First-principles data

| Crystal | Symmetry | System | Functional | Volume [A^3/atom] | lab value |
|---|---|---|---|---|---|
| LiReN2 | No. 160 | - | r²SCAN | 9.2 | - |
| Na4PdAuH4 | No. 123 | - | r²SCAN | 15.0 | - |
| Lu2OsCl2 | R-3m | - | r²SCAN+rVV10 | 21.9 | - |
| Fe4CrO8 | No. 160 | - | r²SCAN+U | 10.9 | - |
| MgSiF6 | P312 | - | r²SCAN | 10.2 | - |
| Ce3Ru7Si6 | Cmmm | - | r²SCAN | 17.1 | - |
| PbSnO3 | No. 182 | - | r²SCAN | 17.4 | PbSnO3 (Fd-3m): volume 15.39 Å³/atom (diffraction) |
| KCaSb | No. 62 | - | r²SCANh | 36.1 | - |
| α-GaO(OH) | No. 62 | - | r²SCAN+D4 | 8.1 | volume 8.22 Å³/atom (293 K, diffraction) |
| Mg2InCr3S8 | No. 166 | - | r²SCAN | 19.7 | - |
| NbSn13 | P2/m | - | r²SCAN | 28.3 | - |
| LiAl3O2N2 | P-3m1 | - | r²SCAN | 9.6 | - |
| Sc2Rh3Ge | No. 194 | - | r²SCAN | 16.1 | - |
| La2UO6 | No. 164 | - | r²SCAN | 14.4 | - |
| CaEuBeO3 | C2/m | - | r²SCAN | 13.0 | - |
| Ba2PdWO6 | Fm-3m | - | r²SCAN | 14.1 | - |
| half-Heusler LiZnAs | - | - | HSEsol | 16.9 | - |
| BaTi3Pb5 | No. 191 | spin-paired calculation | r²SCAN | 26.3 | - |
| Ca3TlN | Pm-3m | - | PBE | 24.2 | - |
| Ga2SeS | P63mc | - | r²SCAN | 24.1 | - |
| Hg2CdTe3 | No. 36 | - | r²SCAN+rVV10 | 34.7 | - |
| Rh3InPbS2 | No. 166 | - | r²SCAN | 18.4 | - |
| Cd(NH3)I2 | No. 160 | - | optB86b-vdW | 24.9 | - |
| KMgNiF7 | No. 12 | - | r²SCAN | 13.0 | - |
| Ta3W3B2P4 | No. 38 | spin-paired calculation | PBE | 13.8 | - |
| K2CuTaSe4 | No. 70 | - | r²SCAN | 29.5 | volume 28.92 Å³/atom (293 K, diffraction) |
| Cs3LuAl2O6 | No. 43 | - | HSE06 | 18.8 | - |
| BaNbS3 | No. 194 | - | r²SCAN+rVV10 | 23.2 | - |
| VO2 | No. 194 | - | r²SCAN+U | 28.3 | VO2 (P21/c): volume 9.79 Å³/atom (diffraction) |
| CuSn2P2 | No. 166 | - | PBE | 21.4 | - |
| RbCaBi | No. 62 | - | r²SCAN+rVV10 | 39.1 | - |
| Ni5Be3 | No. 123 | - | PBEsol | 9.0 | - |